Calculated properties

tetragonal Au2CuAl [#119] was studied in r²SCAN, where its unscreened plasma energy of free electrons equals 6.78 eV, its least unscreened plasma energy over polarisations equals 5.67 eV, its lowest plasmon equals 14.11 eV, its plasmonic quality −ε1/ε2 at 633 nm equals 0.71, its sunlight absorbed by an opaque piece equals 30 % and its daylight through a 10 nm film equals 26 %.
Within r2SCAN+rVV10, rhombohedral La7HgBr12 [#148] is found to have a mean field temperature of 74 K, a Curie Weiss temperature of -74 K and a magnon bandwidth of 19 meV.
Within r2SCAN+U shifted to the HSE06 gap, Cs4FeO4 [P21/c] is found to have a refractive index at long wavelengths of 1.87, an electronic permittivity of 3.50, a refractive index at 589 nm of 2.00, a birefringence at long wavelengths of 0.074, a birefringence at 589 nm of 0.152 and an onset of direct absorption at 1 per μm of 2.34 eV.
Within r²SCAN, hexagonal Mg2Ni3Al [#194] is found to have a states at the Fermi level of 0.44 per eV per atom.
La2US5 [Pnma] was studied in r²SCAN, where its nearest neighbours (U–S) equals 2.69 Å and its nearest neighbours (La–S) equals 2.97 Å.
tetragonal CaZrRh [#129] was studied in r²SCAN, where its states at the Fermi level equals 1.09 per eV per atom.
tetragonal LaPt2Si2 [#129] was studied in r²SCAN, where its permittivity at 633 nm (ε1) equals -0.45 and its permittivity at 633 nm (ε2) equals 13.
Within r²SCAN, tetragonal YNiRu2B [#123] is found to have a bulk modulus of 190 GPa.
Within r²SCAN, NiPt8 [I4/mmm] is found to have a log moment slope with log volume of 1.42 and a hydrostatic bulk modulus of 243 GPa.
Within r²SCAN, orthorhombic Y2NiIn3 [#25] is found to have a nearest neighbours (Ni–In) of 2.60 Å, a nearest neighbours (In–In) of 2.82 Å, a nearest neighbours (Y–Ni) of 2.97 Å and a nearest neighbours (Y–In) of 3.06 Å.
Within r2SCAN+rVV10, monoclinic CsTiP2S8 [#9] is found to have a volume of 27 Å³ per atom. In experiments on it, the volume is 26.80 Å³/atom (220 K, diffraction).
Within r²SCAN, SrRhAl3 [P4/nmm] is found to have a permittivity at 633 nm (ε1) of -1.3 and a permittivity at 633 nm (ε2) of 19.